DFT results

- Pt-Ni-In compound Pt2NiIn (P4/mmm): DFT (r2SCAN) mean atomic volume 15 Å3/atom
- titanium tin telluride (TiSnTe4) (I-4): DFT-PBEsol mean atomic volume 34 Å3/atom
- Hg3ZnSeTe3 (Pmm2), +2.4% biaxial strain in the (001) plane: rev-vdW-DF2 mean atomic volume 34 Å3/atom
- Ti-Mo-Al compound Ti2MoAl2 (C2/m): hybrid DFT (HSE06) mean atomic volume 16 Å3/atom
- Pb3Sn2ZnTe6 (C2/m): DFT-PBEsol mean atomic volume 31 Å3/atom
- tungsten vanadium carbide (WVC2) (P-6): MS-PBEl mean atomic volume 11 Å3/atom
- V-Ru-Co-Pt compound VRuCoPt (P-1): HSEsol mean atomic volume 12 Å3/atom
- Mg-Zr-Ag compound MgZrAg (P6_3/mmc): DFT (r2SCAN) mean atomic volume 20 Å3/atom
- calcium indium arsenide (Ca3In2As4) (C2/m): SOGGA11 mean atomic volume 30 Å3/atom
- MgHg2ZnTe4 (Pmm2): r2SCAN+rVV10+SOC mean atomic volume 32 Å3/atom
- LuCoPO (P4/nmm): DFT-PBEsol mean atomic volume 13 Å3/atom
- scheelite-type barium molybdate, +1.6% [100] uniaxial strain: DFT (r2SCAN) mean atomic volume 17 Å3/atom [experiment: unstrained BaMoO4 (I41/a): volume 16.67 Å³/atom (298 K, diffraction)]
- Pd-Sn compound PdSn2 (Fm-3m): DFT (r2SCAN) mean atomic volume 23 Å3/atom [experiment: PdSn2 (I41/acd): volume 21.37 Å³/atom (diffraction)]
- HfTi4Mn (C2/m): DFT-PBEsol mean atomic volume 16 Å3/atom
- Sc-Zr-Mo compound ScZrMo4 (F-43m): optB88-vdW mean atomic volume 18 Å3/atom
- ZrTe2S6 (C2/m): PET-OMat-S+D3(BJ) (machine-learned potential) mean atomic volume 24 Å3/atom
- RhPdZnAl (P4mm), at 3 GPa: DFT (r2SCAN) mean atomic volume 13 Å3/atom
- BAl2P2Sb (P3m1): DFT-PBEsol mean atomic volume 20 Å3/atom
- cesium potassium gold chloride (CsK3AuCl3) (Pm-3m): DFT (r2SCAN) mean atomic volume 36 Å3/atom
- PbSi8C (R3m): BEEF-vdW mean atomic volume 20 Å3/atom
- zirconium copper silicide (ZrCuSi2) (P4/nmm): DFT-PBEsol mean atomic volume 15 Å3/atom
- Cs4SiGeS6 (Cm), external pressure of 2 GPa: DFT (r2SCAN) mean atomic volume 31 Å3/atom
- Ga6Se5S (Cm): rVV10 (remark: doubtful: it relaxed to a cell whose proportions differ from the given one's by over 8%) mean atomic volume 25 Å3/atom
- HfNbN2 (P-3m1): LAK mean atomic volume 12 Å3/atom
- TaIrRhNi (Pmmm): DFT (r2SCAN) mean atomic volume 14 Å3/atom
- Ti-Au-Ga compound TiAuGa (F-43m), (001) in-plane biaxial strain of -1.2%: MS2 mean atomic volume 18 Å3/atom
- scandium aluminate (ScAlO3) (Pm-3m): DFT-PBEsol mean atomic volume 9 Å3/atom [experiment: ScAlO3 (Pnma): volume 9.30 Å³/atom (diffraction)]
- Ga5As2Sb3 (R3m): WC mean atomic volume 27 Å3/atom
- cesium scandium sulfide (CsScS2) (P6_3/mmc), -3% [1-100] uniaxial strain: DFT-PBEsol mean atomic volume 24 Å3/atom
- AlBP2 (R3m), +1% uniaxial strain along [0001]: DFT (r2SCAN) mean atomic volume 16 Å3/atom
- Sn2Si3C4Ge (R3m), external pressure of 3 GPa: PET-OMAD-S (machine-learned potential) mean atomic volume 14 Å3/atom
- Rb2AcYTeS3 (Pm): DFT (r2SCAN) mean atomic volume 33 Å3/atom